DFT results

formula, space group, case, theory, result, measured
MnRuSn, Cmcm, (010) surface, DFT-r2SCAN, E_vac − E_F 4.80 eV, -
gamma′-AlCu3, -, -, DFT-r2SCAN, "RMS Fermi velocity v_F,rms 9.85 10⁵ m/s; a-axis plasma frequency 8.94 eV; ω_p,b 7.36 eV; plasma frequency along the c axis 7.75 eV", -
NaCuO2 (sodium cuprate(III)), "Pmmn, no. 59", -, r2SCAN+U, formation enthalpy -1.14 eV/atom, -
Ga2Mg3Te4, "I4_1/amd, no. 141", -, r2SCAN+rVV10, calculated Kane energy at the minimum direct band gap 0.79 eV, -
V2TiO6, "C2/m, no. 12", -, r2SCAN+U, cell volume per atom 11.6 Å^3/atom, -
ordered Mg0.375Cd0.625Se2, "P1, no. 1", -, DFT-HSE06, calculated band gap 1.86 eV, -
InN (indium(III) nitride), "P4_2/mnm, no. 136", -, DFT-r2SCAN, cell volume per atom 16.3 Å^3/atom, InN (P63mc): volume = 15.39 Å³/atom (diffraction)
VMg4O5, "R-3m, no. 166", temperature: 300, "Boltzmann equation in PET-OMat, on a structure that the potential relaxed and DFT didn't", "isotropic average of the lattice thermal conductivity κ_l at 300 K from MLP-based BTE calculations 19.94 W/mK; phonon thermal conductivity in the direction of highest conductivity at 300 K from Boltzmann transport calculations with an ML potential 22.29 W/mK; smallest principal value of the MLIP-based BTE lattice thermal conductivity tensor at 300 K 15.23 W/mK; MLIP-based Boltzmann-transport lattice thermal conductivity anisotropy (highest/lowest direction) at 300 K 1.46; average isotopically pure lattice thermal conductivity at 300 K (BTE, machine-learning potential) 21.27 W/mK; mode-averaged relative phonon linewidth ⟨Γ/ω⟩ (MLFF + BTE, 300 K) 1.05 %", -
FeAl3 (iron trialuminide), "P4_2/mnm, no. 136", "(111) surface, no spin", DFT-r2SCAN, surface energy γ 1.86 J m-2, -
PbCaSe2, "R-3m, no. 166", -, r2SCAN+rVV10, formation enthalpy -1.49 eV/atom, -
Ca2V2O7, Ima2, -, "a learned potential, harmonic, on a structure that the potential relaxed and DFT didn't", "minimum optical mode frequency at Γ from a machine-learning force field (MLFF, imaginary modes negative) 57 cm^-1; highest Γ-point phonon frequency without LO-TO splitting (machine-learning potential) 917 cm^-1; MLIP-predicted frequency of the softest cell-doubling mode (negative for an unstable mode) 25 cm^-1; wavenumber of the largest imaginary mode from a machine-learned force field (written as negative, 0 if absent) 0 cm^-1; MLIP maximum phonon frequency 931 cm^-1; ⟨ω_ph⟩ (ML potential) 380 cm^-1", -
K2Ti4O9, C2/m, temperature: 300, DFT-HSE06, "largest eigenvalue of the κ_l tensor at 300 K (HSE06 + BTE) 3.79 W/mK; mean lattice contribution to the thermal conductivity at 300 K with all elements monoisotopic (Boltzmann equation, HSE06) 2.28 W/mK; relative weight of the four-phonon channel in the scattering of phonons that carry heat, from HSE06-based Boltzmann transport at 300 K 12.0 %; phonon mean-free-path at a normalised accumulated thermal conductivity of 0.5 at 300 K (Peierls–Boltzmann equation, HSE06) 3.9 nm; BTE-calculated a-axis lattice thermal conductivity κ_L at T = 300 K at the HSE06 level 1.05 W/mK; phononic thermal conductivity κ_ph parallel to the crystallographic b axis at 300 K from the BTE at the HSE06 level 3.79 W/mK", -
TcPaGe, "Pnma, no. 62", -, linear response in PBEsol, EPC constant λ 0.41, -
ordered W0.25Mo0.75Se2, "P-6m2, no. 187", -, Boltzmann equation in r2SCAN+rVV10, "Wigner coherence term as a fraction of the total lattice thermal conductivity at 300 K (r2SCAN, Boltzmann transport) 0.15 %; ratio of κ_L in the most conductive direction to that in the least conductive at 300 K (Boltzmann transport, r²SCAN) 33.34; lowest principal lattice thermal conductivity at 300 K from the phonon Boltzmann equation with r2SCAN force constants 1.50 W/mK; r2SCAN BTE mode-averaged phonon linewidth normalized by frequency at 300 K 0.27 %; average lattice thermal conductivity at 300 K (r2SCAN+rVV10) 33.8 W/mK", -
α-magnesium arsenide, -, -, DFT-HSE06, calculated band gap 2.04 eV, band gap = 2.6 eV (cubic)
SnNiLi2O4, "P4_122, no. 91", -, r2SCAN+U, calculated minimum direct band gap 3.38 eV, -